DFT results

Within revPBE, 211 MAX phase vanadium aluminum carbide is found to have a compression modulus of 166 GPa. As measured, V2AlC (P63/mmc) has a bulk modulus of 152 GPa (sound velocities).
α-As2Te3 (C2/m) was studied in AM05, where its compression modulus equals 20 GPa. Experimentally, it has a bulk modulus of 24 GPa (powder, high-pressure X-ray diffraction).
fcc nickel was studied in rev-vdW-DF2, where its compression modulus equals 211 GPa. When it is measured, the bulk modulus is 186 GPa (isothermal).
Within vdW-DF2, zincblende cadmium sulphide is found to have a compression modulus of 46 GPa. When CdS (greenockite, P63mc) is measured, the bulk modulus is 60.7 GPa (single crystal, 298 K, adiabatic, constant electric field).
Nb2CAs MAX phase (P63/mmc) was studied in r2SCAN, Reuss's bound at 300 K, where its compression modulus equals 208 GPa. Experiment gives it a bulk modulus of 224 GPa (295 K, synchrotron X-ray diffraction in a diamond anvil cell to 41 GPa).
tistarite (titanium(III) oxide) was studied in r2SCAN+D3, where its compression modulus equals 237 GPa. In experiments on it, the bulk modulus is 206 GPa (powder, synchrotron X-ray diffraction in a diamond anvil cell).
jacobsite (manganese ferrite) was studied in BLYP, where its compression modulus equals 144 GPa. In experiments on MnFe2O4 (Fd-3m), the bulk modulus is 185 GPa (spinel).
Within r2SCAN+D3, rhombohedral LaAlO3 (R-3c) is found to have a compression modulus of 205 GPa. In the lab, it shows a bulk modulus of 195.8 GPa (average of Carpenter et al.'s measured elastic constants).
Bi12TiO20 (I23) was studied in DFT (r2SCAN), where its compression modulus equals 61 GPa.
rhombohedral antimony(III) telluride was studied in DFT (LDA), where its compression modulus equals 44 GPa. Experimentally, Sb2Te3 (R-3m) has a bulk modulus of 40 GPa (equation of state with B' = 4.0).
Within HSE06+D3, GdFeO3 (Pnma) is found to have a compression modulus of 202 GPa. In the lab, it shows a bulk modulus of 182.9 GPa (orthorhombic perovskite, single crystal, high-pressure single-crystal X-ray diffraction).
bütschliite K2Ca(CO3)2 was studied in optB86b-vdW, where its compression modulus equals 53 GPa. Experimentally, K2Ca(CO3)2 (R-3m) has a bulk modulus of 46.9 GPa (single crystal, 295 K, single-crystal and powder synchrotron XRD in a diamond anvil cell).